DFT results

α-Sn / MACE-MPA-0 (machine-learned potential) / volume 36 Å³ per atom; vs expt.: volume 34.19 Å³/atom (diffraction)
Sr2HfZrO6 [P4/mbm] / DFT-PBEsol / volume 14 Å³ per atom